First-principles data

| compound | symmetry | case | method | remark | result | experimental value |
|---|---|---|---|---|---|---|
| Al5GaP3Sb3 | Pmm2, #25 | neutral Ga_P center (site 2 of 2), 24-atom supercell | GGA-PBEsol | doubtful | total magnetic moment per cell 0.333 Bohr magnetons; maximum local spin moment 0.045 Bohr magnetons | - |
| Al4InCuO8 | F-43m, #216 | neutral Al_In center, 56-atom simulation cell, with respect to the elemental phases | r²SCAN | - | E_f -3.55 eV | - |
| ZnWO4 | P2/c | Re substituting for W, 1 in 4 | HSE | doubtful: differences from other cells or methods may come from unequal k-meshes, smearings or other settings | maximum local spin moment 0.468 Bohr magnetons | - |
| ZnCd5S5Se | Cm, #8 | - | MACE-MPA-0+D3(BJ) (machine-learned potential) | - | bulk modulus B0 57 GPa | - |
| IrTaO4 | C2/m, #12 | neutral V_Ta center, 48-atom supercell | r²SCAN | - | average outward relaxation of the first-neighbor shell around the defect 0.201 Å; max. displacement of host atoms 0.248 Å | - |
| SnGa8 | I4/mmm, #139 | - | SevenNet-0 (machine-learned potential) | without LO-TO splitting | highest-frequency Γ mode without LO–TO splitting 116 cm^-1 | - |
| Rh2CeB2C | I4/mmm, #139 | (100) slab, 7.6-Å-thick slab | r²SCAN | - | computed bandgap energy 0.00 eV | bulk Rh2CeB2C (I4/mmm): band gap = 0 eV (a metal, no gap) |
| thorium brannerite (Ti2ThO6) | - | - | r²SCAN | - | volume 12.9 Å³ per atom | volume = 12.86 Å³/atom (diffraction) |
| Pt5U | F-43m, #216 | - | GGA-PBEsol | - | cell parameter a 7.383 Å; ρ_calc 20.02 g/cm3; nearest-neighbor distance averaged over all atoms 2.756 Å; avg. distance from Pt to its 6 NNs 2.700 Å | a = 7.421 Å (AuBe5 type) |
| ZrTi2HfO | P4/mmm, #123 | - | TM | doubtful: it includes the strain energy of another functional's geometry | mixing enthalpy with respect to Pm-3m Hf3ZrO and Pm-3m Ti3ZrO 11.00 meV/atom | - |
| MnLiKCl6 | P312, #149 | (11-20) slab, 12.5-Å-thick slab | HSE | doubtful: the cell's symmetry or starting geometry may have kept it from a lower structure | ionization potential (IP) 7.52 eV | - |
| WC-type ZrSe | P-6m2 | - | optPBE-vdW | - | volume 20.5 Å³ per atom | - |
| NiInSb | F-43m, #216 | - | GGA-PBEsol | doubtful | density of states N(E) averaged over approximately EF ± 0.4 eV 0.349 states/eV per atom | - |
| WSeS | C2/m, #12 | - | r2SCAN+D3(BJ) | doubtful | CBM effective mass 0.52 m₀ | - |
| PtCs2SSe | Imm2, #44 | neutral V_Pt center, 35-atom simulation cell, with respect to the elemental phases | GGA-PBEsol | - | E_f 2.47 eV | - |
| Ni2ZrLaGe2 | P-3m1, #164 | (11-20) slab, 4.2-Å-thick slab | HISS | - | work function φ 3.65 eV | - |
| CdHgTe2 | I-42d | Pb substituting for Cd, 1 in 8 | MACE-MPA-0 (machine-learned potential) | - | ΔE_sub 0.79 eV | - |
| Ag2Cu7 | P-31m | (11-20) surface, 6.8 Å film | GGA-PBEsol | - | E_surf 1.53 J/m² | - |
| ordered Ga0.8Al0.2P0.8As0.2 | I-4m2, #119 | (100) slab, 5.8-Å-thick slab | r²SCAN | - | electron affinity (EA) 4.96 eV | - |
| HfGeO4 | P4/nbm, #125 | - | HSE | - | computed largest energy gap near the Fermi level 5.884 eV; computed electronic gap between occupied and empty levels 5.884 eV | - |
| Ca3Sr2Ba4 | C2/m, #12 | (010) slab, 4.7-Å-thick slab | HSE | - | work function φ 2.39 eV | - |
| Zn4Pt3La2Mg | C222, #21 | Ag_Zn center (site 1 of 3), 1-in-12 replacement | HSE | - | density of states N(E) averaged over approximately EF ± 0.4 eV 0.420 states/eV per atom | - |
| Au5ScY4 | P4/mmm, #123 | - | r²SCAN | - | density of states N(E) averaged over approximately EF ± 0.2 eV 0.556 states/eV per atom | - |
| AuPtCa2 | P4/mmm, #123 | (110) slab, 7.4-Å-thick slab | MACE-MPA-0 (machine-learned potential) | - | E_surf 0.62 J/m² | - |